At the r2SCAN level, orthorhombic HfSn2SiO8 (Pmmn) shows a calculated smallest direct gap of 2.642 eV.
According to r2SCAN, paratellurite (TeO2) (+1% equibiaxial strain in (001)) has a volume of 15 Å³ per atom. Experimentally, unstrained TeO2 (P41212) has a volume of 14.70 Å³/atom (diffraction).
At the PET-OMat-S (machine-learned potential) level, hexagonal Mn2Ni3Ge (P6_3/mmc) shows an elastic constant C44 of 40.86 GPa, a Poisson's ratio (Hill average) of 0.299, a longitudinal speed of sound in a polycrystal of 5.235 km/s, a transverse speed of sound in a polycrystal of 2.801 km/s and an elastic Debye temperature of 400.6 K.
According to HSE06, orthorhombic SrMgSn2Se4 (Cmmm) (-1.5% equibiaxial strain in (100)) has a calculated band gap of 0.0 eV.
According to r2SCAN, tetragonal Re3Ge (I4/mmm) has a density of states within about 0.2 eV of the Fermi level of 1.062 states/eV per atom and a mean Fermi velocity of 4.138 10⁵ m/s.
At the r2SCAN level, cubic InSnSb (F-43m) shows a density of states within about 0.2 eV of the Fermi level of 0.659 states/eV per atom and a mean Fermi velocity of 9.507 10⁵ m/s.
At the PBEsol level, rhombohedral InBN2 (R3m) shows a mean electron mass of 0.17 electron masses.
According to MS2, CsCl-type FeSi has a density of states within about 0.2 eV of the Fermi level of 0.085 states/eV per atom.
According to rev-vdW-DF2, monoclinic Re2MoTe6 (C2/m) has a volume of 25 Å³ per atom.
At the PET-OMat-S (machine-learned potential) level, tetragonal Rh4Co2In2BC (I4/mmm) shows a bulk modulus of 191 GPa.
At the PBEsol level, a two-dimensional crystal of Sn2SeTe shows an ionization potential of 4.1 eV.
According to r2SCAN, cubic HfRhAgSn (F-43m) (constrained to the TiRhAgSn lattice) has a mean distance to the nearest neighbour of 2.792 Å and a mean distance from the Hf site to its 8 nearest neighbours of 2.792 Å.
At the AM05 level, hexagonal Pt2Si3 (P6_3/mmc) shows a volume of 16 Å³ per atom.
According to HSE06, orthorhombic PrBiSe3 (Cmcm) has a largest spin moment on one atom of 1.918 μB.
According to HSEsol, trigonal Ta2TiSi3C6 (P3m1) (+3% (11-20) biaxial strain, out-of-plane dimension fixed) has a calculated band gap of 0.0 eV.
According to MS1, cubic CdNbF6 (Fm-3m) has a calculated band gap of 0.0 eV.
According to WC, Ti8In (I4/mmm) has a density of states within about 0.2 eV of the Fermi level of 1.265 states/eV per atom.
At the r2SCAN level, tetragonal Ta3MoC4 (I4/mmm) shows a volume of 11 Å³ per atom.
According to HSE06+D3(BJ), monoclinic HfPt2Se6 (C2/m) (remark: doubtful: it includes the strain energy of another functional's geometry) has an energy of formation of -0.8 eV per atom.
According to r2SCAN, chalcopyrite ZnGeAs2 (I-42d) (+3% (100) biaxial strain, out-of-plane dimension fixed) has an energy relative to the unstrained cell of 18.83 meV/atom and a mean in-plane stress, positive in tension of 4.168 GPa.
At the PET-OMat-S (machine-learned potential) level, rhombohedral NbNi2Si3 (R3m) shows an energy of formation of -0.4 eV per atom.
At the r2SCAN level, rhombohedral Ca3NiMnO6 (R-3c) (-1.2% equibiaxial strain in (11-20)) (remark: not the ground state) shows a volume of 11 Å³ per atom.
At the MS-PBEl level, tetragonal HfZnGa2 (P4/mmm) shows a calculated band gap of 0.0 eV.
At the r2SCAN level, rhombohedral CaRuPb2O6 (R-3) shows a net moment of 0.2 μB per atom.